Task: estimate the hybrid DFT (HSE06) result for a (110)-oriented Al₃Zr₂ surface [P4/m, no. 83] (4.7 Å thick).
Answer: calculated band gap 0.00 eV

Task: estimate the hybrid DFT (HSE06) result for Pb2OPo [P4/nmm].
Answer: calculated band gap 0.94 eV

Q: What does hybrid DFT (HSE06) give for a (010)-oriented W₂GeSi₃ surface [Immm, no. 71] (11.9 Å thick)?
A: The calculated band gap is 0.00 eV.

Q: What does hybrid DFT (HSE06) give for a (001)-oriented HfGe surface [Fm3̄m, no. 225] (21.5 Å thick)?
A: The calculated band gap is 0.00 eV.
When bulk HfGe (Pnma) is measured, the band gap is 0 eV (metallic, no gap).